First-principles data

3R-MoSe2 [R3m], +1% uniaxial strain along [1-100] / rVV10 (remark: without LO-TO splitting) / highest Γ-point phonon frequency 326 cm-1; vs measured: MoSe2 (monolayer, P63/mmc): highest zone-centre phonon = 355.1 cm⁻¹ (monolayer, 4 K, near-resonant Raman)
Rb3I2Cl [Cmcm, orthorhombic] / r²SCAN+rVV10 / theoretical Eg 4.33 eV
In2Ga3AsP4 [R3m, rhombohedral] / r²SCAN / harmonic average of the effective mass of holes over crystal directions 0.223 m₀
PdNi2Tl [P4/mmm] / rMS-RPBEl / DOS near EF (about ±0.2 eV) 0.732 states/eV per atom / mean magnitude of the group velocity on the Fermi surface 2.866 10⁵ m/s / electron spin polarization in an energy window around EF -64.48 % / maximum local spin moment 0.481 μB
In2Sb2S3Se3 [R3m, rhombohedral], ε_biax = -2% in the (0001) plane / rVV10 / wavenumber of the lowest-lying optical phonon at the Brillouin zone centre (negative if imaginary) 19.65 cm-1
Pt2Ge [I4/mmm, tetragonal] / PBEsol / DOS near EF (about ±0.2 eV) 0.267 states/eV per atom / mean magnitude of the group velocity on the Fermi surface 10.37 10⁵ m/s / directionally averaged bare plasma frequency 7.017 eV / ωp (basal plane) 5.825 eV / bare c-axis plasma frequency ωp,c 8.936 eV / product of resistivity and electron mean free path, averaged over directions 11.09 10⁻¹⁶ Ω m²
Ti2Si3C5 [Imm2, orthorhombic] / PBEsol / electron band mass 0.49 m₀
Al4PAsSb2 [P-4m2, tetragonal] / SCAN+rVV10 / volume 25.1 A^3/atom
Zr2ZnAl [Cmmm, orthorhombic] / RPA@r²SCAN (remark: doubtful: it includes the strain energy of another functional's geometry) / enthalpy of formation -0.36 eV atom⁻¹
TaNbCN [Imm2, orthorhombic], lattice parameters set to TaMoCN values / r²SCAN / DOS near EF (about ±0.2 eV) 0.552 states/eV per atom / mean magnitude of the group velocity on the Fermi surface 3.316 10⁵ m/s / directionally averaged bare plasma frequency 4.371 eV / product of resistivity and electron mean free path, averaged over directions 9.783 10⁻¹⁶ Ω m²
In3Al2P4Sb [Imm2, orthorhombic] / PBEsol / vt (polycrystal) 2.774 km/s / elastic-constant Debye temperature TD 315.5 K
SrCu [R-3m, rhombohedral], -3% [0001] uniaxial strain / r²SCAN / theoretical Eg 0.00 eV
ordered Mg0.2Zn0.8Se [I-4m2, tetragonal] / LDA / electron band mass 0.11 m₀
TaNbMn [Imma], on the lattice of TaVMn / r²SCAN+rVV10 / DOS near EF (about ±0.2 eV) 0.913 states/eV per atom
ordered W0.5Mo0.5Si [P-6m2, hexagonal] / SCAN / DOS near EF (about ±0.2 eV) 0.324 states/eV per atom / mean magnitude of the group velocity on the Fermi surface 4.530 10⁵ m/s
Cd2Zn3SeTe4 [R3m, rhombohedral] / PBEsol / volume 29.2 A^3/atom
gallium(III) nitride [P42/mnm, tetragonal] / PBEsol / theoretical Eg 1.89 eV; vs measured: GaN (P63mc): band gap = 3.39 eV (300 K)
CoInO4 [P21/c], on the lattice of IrInO4 / LDA / magnetic moment 0.33 μB/atom
BaCaCu2Si2 [P-3m1] / HISS / DOS near EF (about ±0.2 eV) 0.557 states/eV per atom
MgRhAgGa [F-43m] / HSE06 / enthalpy of formation -0.44 eV atom⁻¹
LiCd2GaO4 [I-42m], on the lattice of LiZn2GaO4 / HSE06 / theoretical Eg 2.59 eV
Rb3AuI2 [Immm] / HSE06 / theoretical Eg^dir 3.935 eV
caesium hexachloroniobate(V) [R-3, rhombohedral] / r²SCAN (remark: doubtful: two programs disagree under PBEsol) / harmonic average of the effective mass of holes over crystal directions 3.220 m₀
InGaAl2Sb4 [P-4m2, tetragonal] / r²SCANh / theoretical Eg^dir 1.320 eV
MgLu2TiO6 [R-3] / PET-OMAD-S (machine-learned potential) / volume 11.7 A^3/atom
LaIrZn [P-6m2, hexagonal], +2.4% [1-100] uniaxial strain / r²SCAN / wavenumber of the lowest-lying optical phonon at the Brillouin zone centre (negative if imaginary) 62.01 cm-1
HgHfPd [P4/nmm] / PBEsol / enthalpy of formation -0.41 eV atom⁻¹
PdNiGa2 [P4/mmm, tetragonal] / HSE06 (remark: doubtful: it includes the strain energy of another functional's geometry) / enthalpy of formation -0.58 eV atom⁻¹
Al2Cu [I41/amd] / PBEsol / wavenumber of the lowest-lying optical phonon at the Brillouin zone centre (negative if imaginary) 18.99 cm-1
KAlS2 [I-4m2, tetragonal] / r²SCAN (remark: without LO-TO splitting) / highest Γ-point phonon frequency 498 cm-1
CaPtAs [P-6m2, hexagonal], lattice parameters set to LaPtAs values / r²SCAN / in-plane ρ0 × λ (⊥ c) 12.73 10⁻¹⁶ Ω m² / ρλ figure of merit for c-axis transport 20.98 10⁻¹⁶ Ω m²
HfSnO4 [Cmmm, orthorhombic], ε_biax = -1.5% in the (100) plane / PBEsol / energy relative to the unstrained structure 9.860 meV/atom / mean in-plane stress σ∥ (positive = tensile) -8.564 GPa